FeF$_{4}$ (iron tetrafluoride) (I4$_{1}$/a, no. 88) by HSE06 hybrid DFT → formation energy per atom -2.1 eV/atom
In$_{5}$F$_{12}$ (Im$\bar{3}$, no. 204) by r2SCAN+rVV10 → magnetization M 0.0 μB per atom
Hf$_{3}$Sc$_{5}$N$_{8}$ (R$\bar{3}$m, no. 166) by r2SCAN meta-GGA → cell volume per atom 11 A^3/atom
NiCo$_{2}$Mn$_{3}$ (P$\bar{3}$m1, no. 164), (0001) surface by r2SCAN meta-GGA → work function Φ 4.0 eV
SnPtO$_{4}$ (P2/c, no. 13) by HSE06 hybrid DFT → κ$_{L}$ along the highest-κ$_{L}$ direction (BTE, HSE06, 300 K) 50.30 W m-1 K-1
TiCu$_{3}$NaSe$_{4}$ (Cm, no. 8) by r2SCAN meta-GGA → r2SCAN phonon thermal conductivity in the a direction at 300 K from Boltzmann transport theory 1.40 W m-1 K-1, κ$_{ph}$(300 K) parallel to b from the Peierls–Boltzmann equation at the r²SCAN level 1.78 W m-1 K-1, κ$_{ph}$ ∥ c (300 K, BTE, r2SCAN) 0.54 W m-1 K-1, phonon mean free path at which the normalized cumulative κ$_{L}$ reaches 0.5 (BTE with r2SCAN, T = 300 K) 31.7 nm, isotopically pure average lattice thermal conductivity at 300 K (r2SCAN, BTE) 1.24 W m-1 K-1, fractional four-phonon contribution to the inverse lifetime of heat-carrying phonons at 300 K from Boltzmann transport theory at the r2SCAN level 12.6 %
SiSe2 (I-42d) by r2SCAN meta-GGA → cell volume per atom 26 A^3/atom [expt.: SiSe2 (Ibam): volume = 28.28 Å³/atom (diffraction)]
BHSe (Pnnm) by HSE06+D3 → cell volume per atom 13 A^3/atom
SnTe (R3m), (11-20) surface by r2SCAN+rVV10 → surface energy γ 0.4 J m-2
IrScTe (Pnma, no. 62), (110) surface by r2SCAN+rVV10 → work function Φ 4.0 eV
CsMoF4 (P21/c) by r2SCAN meta-GGA → modulus of rigidity 14 GPa, tensile modulus 36 GPa
MoTeO$_{6}$ (R$\bar{3}$, no. 148) by HSE06 hybrid DFT → calculated minimum direct band gap 3.39 eV, calculated electronic band gap E$_{g}$ with SOC included 2.87 eV
Ti$_{2}$P$_{4}$O$_{13}$S (P1, no. 1) by r2SCAN+rVV10 → cell volume per atom 13 A^3/atom
Cd$_{2}$Mg$_{6}$SeS$_{7}$ (P3m1, no. 156) by r2SCAN meta-GGA → formation energy per atom -1.4 eV/atom
NiMg$_{3}$O$_{4}$ (P4/mmm, no. 123), temperature: 300, grain: 20 by Boltzmann equation in r2SCAN+U → average phonon linewidth-to-frequency ratio at 300 K from the Boltzmann transport equation with r2SCAN+U 0.89 %, coherence fraction κ$_{C}$/κ$_{L}$ at 300 K (r2SCAN+U, BTE) 1.34 %
GeTeO$_{5}$ (P$\bar{1}$, no. 2) by r2SCAN meta-GGA → bulk modulus K 67 GPa
MoW$_{5}$ (P$\bar{3}$m1, no. 164) by r2SCAN+rVV10 → calculated density 17.84 g/cm3, ΔE vs. competing phases 5 meV per atom, cohesion energy 8.00 eV/atom, DOS(E$_{F}$) 0.44 per eV per atom
Sc$_{4}$CaB$_{4}$ON$_{2}$ (P3m1, no. 156) by phonons alone in r2SCAN, at 300 K → r2SCAN electron mean free path at 300 K, including any spin-orbit correction 14.3 nm, r2SCAN electron-phonon resistivity at 300 K, SOC-corrected where applicable 23.85 μΩ·cm
Ni$_{12}$MnTi$_{3}$H$_{4}$ (P4/mmm, no. 123) by r2SCAN meta-GGA → modulus of rigidity 87 GPa, tensile modulus 229 GPa
Cs2TiSnMo2O8(AsO4)2 (P-1) by r2SCAN meta-GGA → magnetization M 0.0 μB per atom
ReCoB (Pnma) by r2SCAN meta-GGA → magnetization M 0.0 μB per atom
Li6Cd5SnSb4 (I-4) by r2SCAN+rVV10 → modulus of rigidity 17 GPa, tensile modulus 45 GPa
AlAsO$_{4}$ (aluminum arsenate) (I$\bar{4}$, no. 82) by r2SCAN meta-GGA → κ$_{L}$ along the highest-κ direction at 300 K (r2SCAN, BTE) 8.55 W m-1 K-1
TcReTl$_{2}$S$_{4}$ (P1, no. 1) by r2SCAN+rVV10 → modulus of rigidity 16 GPa, tensile modulus 42 GPa
InZn$_{2}$OF$_{5}$ (P2$_{1}$, no. 4) by r2SCAN+rVV10 → bulk modulus K 86 GPa
Nd2CdTe4 (Fd-3m) by r2SCAN+rVV10 → modulus of rigidity 12 GPa, tensile modulus 34 GPa
InGeSiP (Pmc2$_{1}$, no. 26) by r2SCAN+rVV10 → magnetization M 0.0 μB per atom
In2SeS2 (I41md) by AMSET without the carriers' screening of phonons (r2SCAN's bands fitted to HSE06's, with spin-orbit coupling) → Fröhlich scattering fraction for holes in the impurity-free crystal at 900 K 94 %, thermoelectric power factor (PF) anisotropy ratio, best/worst axis, with hole doping optimized for the best axis (AMSET, T = 900 K) 2.2, maximum p-type power factor along the best axis at 900 K from AMSET 1.3 μW/(cm K²), electrical conductivity σ computed with AMSET for 10¹⁹ cm⁻³ hole doping at 900 K 0.00 S/cm, hole drift mobility μ computed using AMSET at a carrier density of 10¹⁹ cm⁻³ and 900 K 0.0 cm²/(V s)
NiMgO$_{2}$ (R$\bar{3}$m, no. 166), temperature: 300 by Boltzmann equation in r2SCAN+U (remark: without scattering by spins) → r2SCAN+U direction-averaged lattice thermal conductivity κ$_{L}$ at 300 K 25.2 W m-1 K-1, r2SCAN+U BTE phonon thermal conductivity κ$_{ph}$ in the direction of poorest heat conduction at 300 K 21.83 W m-1 K-1, lattice thermal conductivity anisotropy κ$_{max}$/κ$_{min}$ at 300 K (r2SCAN+U, BTE) 1.23
VTaO$_{4}$ (Pmm2, no. 25) by r2SCAN+U → cell volume per atom 11 A^3/atom
Sc3Ni2AuSiSb2 (P3m1) by r2SCAN meta-GGA → modulus of rigidity 65 GPa, tensile modulus 163 GPa
CdI2-type tin diselenide, carriers: holes by a model fitted to full electron-phonon transport (PBEsol, on bands fitted to HSE06's, with spin-orbit coupling) → maximum p-type power factor 15 μW/(cm K²)